Simulation summary

With rigid-ion Morse (force field), we obtain for MgO6Zn5 [P3m1] (uniaxial strain ε = +1.5% along [1-100]) a volume per atom of 11.7 Å³/atom.

Calculations on Ag2Pd [Immm] (at a pressure of 6 GPa) with PET-OMAD-S (machine-learned potential) yield a volume per atom of 15.2 Å³/atom.

With PBE, we obtain for Nb2WRuO8 [Pmmm] a volume per atom of 11.6 Å³/atom.

With r2SCAN, we obtain for AlAsIn2Sb2 [P3m1] ((0001) biaxial strain, ε = -1.2%) a volume per atom of 30.5 Å³/atom.

Calculations on LiS [P63/mmc] with PBEsol yield a volume per atom of 15.8 Å³/atom.

With PBE, we obtain for ordered In0.75Ga0.25P [P-43m] ((111) biaxial strain, ε = +2.4%) a volume per atom of 25.8 Å³/atom.

As measured, unstrained La2O6W (Pmn21) has a volume of 15.04 Å³/atom (298 K, diffraction). With SevenNet-0 (machine-learned potential), we obtain for La2O6W [P2_12_12_1] (uniaxial strain ε = +2% along [010]) a volume per atom of 15.4 Å³/atom.

Experiment gives unstrained HLi (Fm-3m) a volume of 8.16 Å³/atom (diffraction). With LDA, we obtain for rock-salt HLi (uniaxial strain ε = +3% along [110]) a volume per atom of 7.9 Å³/atom.

Calculations on NaY2Zn8In [Pmm2] (+0.8% uniaxial strain along [001]) with PBE yield a volume per atom of 19.5 Å³/atom.

Calculations on Ge3Si2Sn [I-4m2] ((001) biaxial strain, ε = -0.75%) with LDA yield a volume per atom of 22.8 Å³/atom.

With PBE, we obtain for AlAsIn2P2 [P3m1] a volume per atom of 25.4 Å³/atom.

With PET-OMAD-S+D3(BJ) (machine-learned potential), we obtain for BeO2Zn [P3m1] a volume per atom of 9.0 Å³/atom.

Experimentally, CuZr2 (I4/mmm) has a volume of 19.33 Å³/atom (diffraction). Calculations on tetragonal CuZr2 with RPBE yield a volume per atom of 20.0 Å³/atom.

In the lab, unstrained KO3Ta (Pm-3m) shows a volume of 12.69 Å³/atom (298 K, diffraction). With vdW-DF-cx, we obtain for KO3Ta [Pm-3m] ((001) biaxial strain, ε = +2%) a volume per atom of 13.1 Å³/atom.

When unstrained Ga (Cmce) is measured, the volume is 19.47 Å³/atom (diffraction). With PBEsol, we obtain for Ga-I (uniaxial strain ε = -2% along [010]) a volume per atom of 19.3 Å³/atom.

Calculations on Sn2Si2CGe3 [R3m] (-3% biaxial strain in the (0001) plane) with PET-MAD-S 1.6 (machine-learned potential) yield a volume per atom of 20.7 Å³/atom.

With rSCAN, we obtain for luzonite Ga0.75Al0.25As (at a pressure of 4 GPa) a volume per atom of 21.7 Å³/atom.

Calculations on PbSe2Zn [P3m1] (at a pressure of 2 GPa) with PBEsol yield a volume per atom of 28.3 Å³/atom.

With PBE, we obtain for ordered PbS0.5Se0.5 [R-3m] a volume per atom of 28.5 Å³/atom.

With PBEsol, we obtain for La2O10PdTi3 [I-4m2] a volume per atom of 11.9 Å³/atom.

Calculations on NbO6SbSr2 [Pmm2] with PBEsol yield a volume per atom of 16.7 Å³/atom.

With PET-MAD-S 1.6+D3(BJ) (machine-learned potential), we obtain for ordered InSe0.75S0.25 [P3m1] ((0001) biaxial strain, ε = +1.5%) a volume per atom of 29.2 Å³/atom.

With PET-MAD-S 1.6 (machine-learned potential), we obtain for ordered Ta0.5Nb0.5S4 [P422] a volume per atom of 18.8 Å³/atom.

Measurements on InNbO4 (P2/c) find a volume of 11.96 Å³/atom (diffraction). Calculations on wolframite InNbO4 with PET-OMAD-S (machine-learned potential) yield a volume per atom of 12.1 Å³/atom.